Nb₂Se₃Te, 2D sheet, +2% biaxial strain in its plane by r²SCAN (remark: doubtful) -> work function 5.59 eV
Hf3Zr5N8 [P-6m2], -1.5% uniaxial strain along [0001] by PET-OMAD-S (machine-learned potential) -> volume 11.5 Å³/atom
InSbSe₂Te, 2D sheet by HSE06 (remark: doubtful) -> ionization energy 5.37 eV
Ba₃O₅Ti [I4/mcm] by PBE -> lattice constant a 7.424 Å, lattice constant c 11.98 Å, density 5.430 g/cm³, mean distance to the nearest neighbour 2.245 Å, shortest distance from Ba to its first shell of neighbours 2.675 Å, longest distance from Ba to its first shell of neighbours 3.083 Å
Au₅CuSn₆ [P3̄m1], +0.8% biaxial strain in the (0001) plane by r²SCAN -> lattice constant a 4.360 Å, lattice constant c 16.36 Å, density 10.86 g/cm³, mean distance to the nearest neighbour 2.766 Å, shortest distance from Au to its first shell of neighbours 2.572 Å, longest distance from Au to its first shell of neighbours 2.890 Å
Fe₂MnNi [P3m1] by MEAM (force field) -> lowest optical phonon at the zone centre (negative if imaginary) 85.26 cm⁻¹
GeHfO₈Si₂ [Pm] by GW (G0W0@PBE) -> calculated band gap 4.02 eV
CaIrO₃ (calcium iridate) [Cmcm], +1.6% biaxial strain in the (001) plane by SevenNet-l3i5 (machine-learned potential) -> volume 11.9 Å³/atom; vs experiment: unstrained CaIrO3 (Cmcm): volume = 11.30 Å³/atom (100 K, diffraction)
PtRhW₆ [P4/mmm] by PBE (remark: doubtful: it includes the strain energy of another functional's geometry) -> formation energy 0.07 eV/atom
FeNiSn₂ [P6/mmm], at 3 GPa by PBEsol -> change in volume -2.270 %
Pb₂Se₃Sn₂Te [P4/mmm] by PET-OMAD-S (machine-learned potential) -> bulk modulus 50 GPa
TaC (tantalum(IV) carbide) [P6₃/mmc] by revPBE -> density of states within about 0.2 eV of the Fermi level 0.444 states/eV per atom
InNb₆Tl [Pm3̄], on the lattice of Nb6CdIn by PBE -> density of states within about 0.2 eV of the Fermi level 1.463 states/eV per atom
GaInTe₂, 2D sheet by WC (remark: doubtful) -> electron affinity 4.14 eV
Al₆Cu₂Mn₃Pt [P2/m], at 4.5 GPa by LDA -> density of states within about 0.4 eV of the Fermi level 0.496 states/eV per atom, spin polarisation near the Fermi level -28.41 %, largest spin moment on one atom 1.917 μB
Cs₂F₆FeNa [Fm3̄m] by SevenNet-l3i5 (machine-learned potential) -> lowest optical phonon at the zone centre (negative if imaginary) 73.82 cm⁻¹